Computed values

formula & symmetry & method & remark & result & experiment \\
\hline
Cs$_{5}$Cu$_{4}$O$_{9}$ & Immm & r²SCAN & - & largest local moment 0.89 μB; μ$_{0M}$ 0.00 T; FM stabilisation energy against the most favourable competing order -56 meV per magnetic atom & - \\
Rb$_{2}$MgMnF$_{6}$ & P4/mmm & r2SCAN+U & - & largest local moment 4.22 μB; μ$_{0M}$ 0.00 T; FM stabilisation energy against the most favourable competing order -11 meV per magnetic atom & - \\
Mn2CrO4 & Fd-3m & r²SCAN & - & largest local moment 4.04 μB; μ$_{0M}$ 0.00 T; FM stabilisation energy against the most favourable competing order -34 meV per magnetic atom & Mn2CrO4 (spinel): saturation moment per atom 0.154 μB \\
Sr2NiRuO6 & No. 87 & r²SCAN & the magnetic order is undecided & largest local moment 1.55 μB; μ$_{0M}$ 0.39 T; absolute spin polarisation at the Fermi level 100 %; FM stabilisation energy against the most favourable competing order 8 meV per magnetic atom & - \\
CoFe$_{2}$O$_{4}$ & R3m & r2SCAN+U & - & largest local moment 3.95 μB; μ$_{0M}$ 0.78 T; FM stabilisation energy against the most favourable competing order -151 meV per magnetic atom & CoFe2O4 (spinel, Fd-3m): saturation magnetisation 0.534 T (298 K) \\
UOsAl & Cmcm & r²SCAN & - & largest local moment 1.45 μB; μ$_{0M}$ 0.00 T; absolute spin polarisation at the Fermi level 0.0 %; FM stabilisation energy against the most favourable competing order -11 meV per magnetic atom & - \\
CrSiO3(OH) & Pm & r2SCAN+U & - & largest local moment 2.36 μB; μ$_{0M}$ 0.00 T; FM stabilisation energy against the most favourable competing order -101 meV per magnetic atom & - \\
FeO & C2/c & r2SCAN+U & - & largest local moment 3.35 μB; μ$_{0M}$ 0.00 T; FM stabilisation energy against the most favourable competing order -60 meV per magnetic atom & FeO (Fm-3m): ordered moment 4.03 μB (for Fe, for the composition Fe₀.₉₉O, at 8 K, by neutron diffraction, on a powder) \\